{"formula": "Pb1 S4 Sn2 Zn1", "sg": "Cm", "case": "-3% biaxial strain in the (100) plane", "xc": "DFT-HSE06", "calculated bandgap [eV]": 1.3}
{"formula": "Al2 Ga1 N3", "sg": "P-3m1", "case": "+2.4% shear strain between [0001] and [1-100]", "xc": "DFT (LDA)", "total energy per atom referenced to zero strain [meV per atom]": 2.888, "shear stress [GPa]": 4.519}
{"formula": "As3 Cd1 Ge1 In2 Sb1", "sg": "Cm", "case": "+1.5% uniaxial strain along [010]", "xc": "B3LYP+SOC", "average volume per atom [Å³ per atom]": 30}
{"formula": "Al4 Ge3 P4 Si1", "sg": "Cm", "case": "+2% biaxial strain in the (001) plane", "xc": "DFT-r2SCAN", "average volume per atom [Å³ per atom]": 22}
{"formula": "Mg1 Ru4 Zr1", "sg": "F-43m", "xc": "r2SCAN+D3(BJ)-ATM", "density of electronic states g(E) within roughly 0.2 eV on either side of the Fermi level [states/eV per atom]": 1.059}
{"formula": "Mo1 Rh2", "sg": "Cmcm", "xc": "DFT-PBEsol", "bulk modulus B0 [GPa]": 302}
{"formula": "KSmSe2", "sg": "R-3m", "case": "at 1.5 GPa", "xc": "DFT-r2SCAN", "density of electronic states g(E) within roughly 0.2 eV on either side of the Fermi level [states/eV per atom]": 1.258, "mean carrier speed at the Fermi energy [10⁵ m/s]": 0.478, "spin polarization near the Fermi level [%]": 99.63, "highest spin moment of any atom [μ_B]": 5.259}
{"formula": "In2 Mg1 O6 Si1", "sg": "R-3", "xc": "SevenNet-l3i5+D3(BJ) (machine-learned potential)", "E_f [eV per atom]": -2.1}
{"formula": "BeHgZnTe3", "sg": "Imm2", "xc": "DFT-r2SCAN", "electron effective mass [m₀]": 0.11}
{"formula": "Y4ZnSi3", "sg": "P4/mmm", "xc": "BLYP", "average volume per atom [Å³ per atom]": 23}
{"formula": "As1 Co4 Ni4 P3", "sg": "I4mm", "case": "at 10 GPa", "xc": "DFT-r2SCAN", "unit-cell edge length a [Å]": 4.837, "unit-cell edge length c [Å]": 11.05, "volumetric mass density [g/cm^3]": 8.196, "average nearest-neighbor distance [Å]": 2.149, "minimum first-shell distance around As [Å]": 2.183, "longest As bond length in the first coordination shell [Å]": 2.493}
{"formula": "Mo1 V3 W1", "sg": "Cmcm", "xc": "DFT-PBEsol", "average volume per atom [Å³ per atom]": 14}
{"formula": "S4 Se2 Zr3", "sg": "P3m1", "xc": "r2SCAN+D3(BJ)", "volumetric mass density [g/cm^3]": 4.367, "average nearest-neighbor distance [Å]": 2.590, "unit-cell edge length a [Å]": 3.708, "unit-cell edge length c [Å]": 17.87, "Zr-site bond length averaged over the 6 nearest neighbours [Å]": 2.605}
{"formula": "Ta5 V1", "sg": "Cmmm", "xc": "DFT-HSE06", "average volume per atom [Å³ per atom]": 17}
{"formula": "Sb3 Se2", "sg": "R-3m", "xc": "MGGAC", "density of electronic states g(E) within roughly 0.2 eV on either side of the Fermi level [states/eV per atom]": 0.564}
{"formula": "La3Zn2Sn", "sg": "P4/mmm", "case": "on the lattice of La3Zn2Al", "xc": "DFT-r2SCAN", "density of electronic states g(E) within roughly 0.2 eV on either side of the Fermi level [states/eV per atom]": 0.850, "Drude plasma energy ħω_p averaged over directions [eV]": 3.631, "in-plane Drude plasma frequency [eV]": 3.792, "Drude ħω_p (c-axis component) [eV]": 3.285, "product of resistivity and electron mean free path, averaged over directions [10⁻¹⁶ Ω m²]": 17.94, "(ρλ)_ab [10⁻¹⁶ Ω m²]": 17.04}
{"formula": "Al1 Mo5", "sg": "Cmmm", "case": "on the lattice of Nb5Al", "xc": "r2SCAN+SOC", "density of electronic states g(E) within roughly 0.2 eV on either side of the Fermi level [states/eV per atom]": 0.953}
{"formula": "Co4 Hf1 Sc1", "sg": "F-43m", "xc": "DFT-r2SCAN", "E_f [eV per atom]": -0.2}
{"formula": "Se5 Te1 Ti2", "sg": "Pm", "xc": "DFT-r2SCAN", "remark": "doubtful: it includes the strain energy of another functional's geometry", "excess enthalpy over a mechanical mixture of P21/m TiSe₃ and P21/m TiTe₃ [meV per atom]": 0.319}
{"formula": "Ge1 Mg1 O3", "sg": "P2₁/m", "experiment": "Ge1 Mg1 O3 (phase not stated): formation enthalpy = -1208.3 kJ/mol (298 K)", "xc": "RPA@r2SCAN", "E_f [eV per atom]": -2.4}
{"formula": "C1 Hf2 Sb1", "sg": "P6₃/mmc", "xc": "SevenNet-l3i5 (machine-learned potential)", "remark": "doubtful: it relaxed to a cell whose proportions differ from the given one's by over 8%", "lowest zone-centre optic mode frequency (negative when imaginary) [cm^-1]": 34.52}
{"formula": "NaBaAlH6", "sg": "F-43m", "xc": "PET-OMAD-S+D3(BJ) (machine-learned potential)", "bulk modulus B0 [GPa]": 37}
{"formula": "Al6 N5 P1", "sg": "P31m", "xc": "r2SCAN+rVV10", "electron effective mass [m₀]": 0.30}
{"formula": "C5 Mo2 Si2 Ta1", "sg": "P3m1", "xc": "r2SCAN+SOC", "E_f [eV per atom]": 0.1}
{"formula": "Ba1 Li2 O4 Zr1", "sg": "I-42m", "xc": "DFT-PBEsol", "bulk modulus B0 [GPa]": 74}
{"formula": "Hf1 Sn1 Te6 Zr1", "sg": "P3m1", "xc": "rVV10", "elastic stiffness c33 [GPa]": 36.16, "elastic stiffness c44 [GPa]": 7.58, "Poisson's ratio (Voigt–Reuss–Hill average)": 0.302}
{"formula": "Cu1 Mg1 Pd1 Sc1", "sg": "F-43m", "xc": "DFT (LDA)", "E_f [eV per atom]": -0.5}
{"formula": "Al4 As1 P2 Sb1", "sg": "R3m", "xc": "r2SCAN+D4", "E_f [eV per atom]": -0.5}
{"formula": "Cd3 S5 Zn2", "sg": "R3m", "xc": "DFT-PBEsol", "lowest zone-centre optic mode frequency (negative when imaginary) [cm^-1]": 31.17}
{"formula": "LiNbO3-type ZnTiO₃", "case": "+3% biaxial strain in the (0001) plane", "xc": "MACE-MPA-0 (machine-learned potential)", "total energy per atom referenced to zero strain [meV per atom]": 20.05, "mean in-plane stress (negative in compression) [GPa]": 9.877}
{"formula": "Ag2HgGeS2Se2", "sg": "C2", "xc": "MS1", "average volume per atom [Å³ per atom]": 25}
{"formula": "beta-Si₃N₄", "sg": "P6₃/m", "experiment": "formation enthalpy = -828 kJ/mol (powder, 298.15 K, fluorine combustion calorimetry)", "xc": "DFT-PBEsol", "E_f [eV per atom]": -1.2}